Cu<sub>3</sub>AsS<sub>4</sub> (P-43m) by r²SCAN → average volume per atom 18 Å^3/atom [measured: Cu3AsS4 (Pmn21): volume 18.46 Å³/atom (diffraction)]
PdPb<sub>2</sub>I<sub>6</sub> (P2<sub>1</sub>/c) by r2SCAN+rVV10 → average volume per atom 36 Å^3/atom
ZnNi<sub>2</sub>Y<sub>6</sub> (Immm), no spin by r2SCAN+rVV10 → average volume per atom 24 Å^3/atom
InTlP<sub>2</sub> (P-42<sub>1</sub>m) by r2SCAN+rVV10 → average volume per atom 27 Å^3/atom
KSc2InS4 (P2/m) by r2SCAN+rVV10 → average volume per atom 22 Å^3/atom
ordered Na<sub>0.25</sub>Li<sub>0.75</sub>N (Cmmm) by r²SCAN → average volume per atom 11 Å^3/atom
MoZn<sub>2</sub>O<sub>4</sub> (Imm2) by r2SCAN+D4 → average volume per atom 11 Å^3/atom
disilver sulfide (Cmcm) by r2SCAN+D4 → average volume per atom 21 Å^3/atom [measured: Ag2S (P21/c): volume 18.95 Å³/atom (diffraction)]
MnNiS<sub>2</sub> (Pnnm) by r²SCAN → average volume per atom 16 Å^3/atom
FeAgF<sub>5</sub> (C2/m) by r2SCAN+U → average volume per atom 14 Å^3/atom
LaLiS<sub>2</sub> (R-3m) by r2SCAN+rVV10 → average volume per atom 23 Å^3/atom
NiVB<sub>2</sub> (Pnma) by PBE → average volume per atom 9 Å^3/atom
ordered Mg<sub>0.5</sub>Zn<sub>0.5</sub>MnCo<sub>2</sub> (P4/mmm) by r²SCAN → average volume per atom 12 Å^3/atom
MnCrO<sub>4</sub>H (Cc) by r2SCAN+U → average volume per atom 8 Å^3/atom
TaCuSr<sub>2</sub>O<sub>6</sub> (Fm-3m) by PBE → average volume per atom 13 Å^3/atom
Ni3GaC (Pm-3m) by r²SCAN → average volume per atom 11 Å^3/atom